Simulation summary

With PBEsol0, we obtain for baddeleyite (ZrO₂) (-2.4% [010] uniaxial strain) a theoretical smallest direct gap of 6.143 eV. As measured, unstrained ZrO2 (monoclinic, P21/c) has a smallest direct gap of 5.3 eV (electron energy loss spectroscopy).
Calculations on CsTlIn2I4 (P2/m) with SCAN0 yield a theoretical smallest direct gap of 3.577 eV.